[r2SCAN] Ti2Sn (P6_3/mmc), -1.5% biaxial strain in the (0001) plane: mean atomic volume = 17.7 Å^3/atom [experimental value: unstrained Ti2Sn (P63/mmc): volume = 17.81 Å³/atom (diffraction)]
[SCAN] WVSi2 (P-6m2): density of states N(E) averaged over approximately E_F ± 0.2 eV = 0.554 states/eV per atom, avg. Fermi velocity v_F = 3.567 10⁵ m/s
[HSE06] In4N3P (Pm): mean atomic volume = 17.7 Å^3/atom
[r2SCAN] InAl2GaAs2Sb2 (Pm), -1.5% biaxial strain in the (010) plane: a-axis lattice constant = 6.876 Å, b-axis length = 4.303 Å, c-axis lattice parameter = 7.236 Å, calculated density = 4.901 g/cc, mean nearest-neighbor separation = 2.523 Å, shortest As nearest-neighbour distance = 2.419 Å
[LDA] MgCu5 (P6/mmm): density of states N(E) averaged over approximately E_F ± 0.2 eV = 0.322 states/eV per atom
[PBEsol] In4GaAs4Sb (I-4m2), +1.5% biaxial strain in the (001) plane, other dimensions held (remark: without LO-TO splitting): ω_max(Γ) = 225 1/cm
[r2SCAN] HgPb2I3Cl (Cm): E_f = -0.83 eV/atom
[PBEsol] KAlSeTe (I2_12_12_1), +2.4% uniaxial strain along [010]: min. optical phonon freq. at Γ (imag. as negative) = 39.82 1/cm, ε_∞ (isotropic average) = 5.293, mean long-wavelength refractive index = 2.301
[HISS] NaLiCoSnO4 (P2/m): net magnetic moment μ = 0.38 μ_B/atom
[HSE06] Zr2Ir3Cd2 (R-3m): mean atomic volume = 18.8 Å^3/atom
[r2SCAN] LaAuSn (P6_3mc) (remark: without LO-TO splitting): ω_max(Γ) = 153 1/cm
[SevenNet-l3i5 (machine-learned potential)] SrAuZnSi2 (I-4m2): min. optical phonon freq. at Γ (imag. as negative) = 38.81 1/cm